Calculated properties

DFT-r2SCAN predicts that Ni15FeMn4 in P4/mmm, no. 123 has a B_0 of 194 GPa.
DFT-r2SCAN gives Pt3Ni3Co4 in Cmmm, no. 65 a B_0 of 226 GPa.
MACE-MPA-0 (machine-learned potential) predicts that Sn6Ni3CoY in Cm, no. 8 has a B_0 of 87 GPa.
EAM (force field) gives CuCo in R-3m, no. 166 a B_0 of 147 GPa.
Stillinger-Weber (force field) predicts that Zn5Te3Se2 in C2, no. 5 has a B_0 of 71 GPa.
AM05 gives PdRbCsH4 in I-4m2, no. 119 a B_0 of 12 GPa.
DFT-PBEsol predicts that Co8Al in I4/mmm has a B_0 of 221 GPa.
MACE-MPA-0 (machine-learned potential) predicts that Ga6Cu6Zr in Immm, no. 71 has a B_0 of 108 GPa.
DFT-r2SCAN gives GaAl5P5As in P1, no. 1 a B_0 of 87 GPa.
DFT-PBEsol gives CuAgLa in C2/m, no. 12 a B_0 of 74 GPa.
DFT-r2SCAN gives W2Ni3IrCo2 in Pm a B_0 of 297 GPa.
DFT-PBEsol gives Ti3AlP in Cmcm a B_0 of 120 GPa.
DFT-PBEsol predicts that TaLaCa2O6 in C2/m, no. 12 has a B_0 of 139 GPa.
MACE-MPA-0 (machine-learned potential) predicts that Pt2Nb3Ti3 in R32, no. 155 has a B_0 of 205 GPa.
Stillinger-Weber (force field) gives ZnCd3STe2Se in Pm, no. 6 a B_0 of 52 GPa.
MACE-MPA-0 (machine-learned potential) predicts that CuAgHf2 in P4mm, no. 99 has a B_0 of 127 GPa.
MACE-MPA-0+D3(BJ) (machine-learned potential) gives Bi3Sr4LiO12 in Im-3m, no. 229 a B_0 of 94 GPa.
DFT-PBEsol predicts that Al3PtRu2 in P4/mmm, no. 123 has a B_0 of 215 GPa.
MACE-MPA-0 (machine-learned potential) gives Zr4Ta2Si5 in C2/m a B_0 of 99 GPa.
PET-OMat-S (machine-learned potential) gives Pt2YCa in P4/mmm, no. 123 a B_0 of 77 GPa.
DFT-r2SCAN gives CdMgCs2Sb2 in P-4m2, no. 115 a B_0 of 19 GPa.
DFT-HSE06 gives Au2AsPO8 in P-4, no. 81 a B_0 of 58 GPa.
DFT-r2SCAN gives Li2TlCl3 in P-4m2 a B_0 of 27 GPa.
PET-OMAD-S (machine-learned potential) gives Y4Ga3Au in Cm a B_0 of 69 GPa.
CHGNet 0.3.0 (machine-learned potential) predicts that FeOsBaO6 in P312, no. 149 has a B_0 of 59 GPa.
DFT-PBEsol predicts that LaGa2Ge2 in P-3m1 has a B_0 of 70 GPa.
DFT-PBEsol gives Pd2NiPt3Ca3Ge6 in F222, no. 22 a B_0 of 102 GPa.
DFT-PBEsol predicts that CuSrSb in P63/mmc, no. 194 has a B_0 of 54 GPa.
DFT-PBEsol gives zircon-type ScVO4 in I41/amd a B_0 of 161 GPa. As measured, it has a bulk modulus of 178 GPa (zircon, 300 K, high-pressure powder XRD).
PET-OMAD-S (machine-learned potential) predicts that In2Ga6As2Bi5Sb in Fmm2, no. 42 has a B_0 of 43 GPa.
DFT-r2SCAN predicts that Ga3Co2V in P4/mmm, no. 123 has a B_0 of 185 GPa.
DFT-PBEsol gives Zn4Ag3Rh in P4/mmm, no. 123 a B_0 of 130 GPa.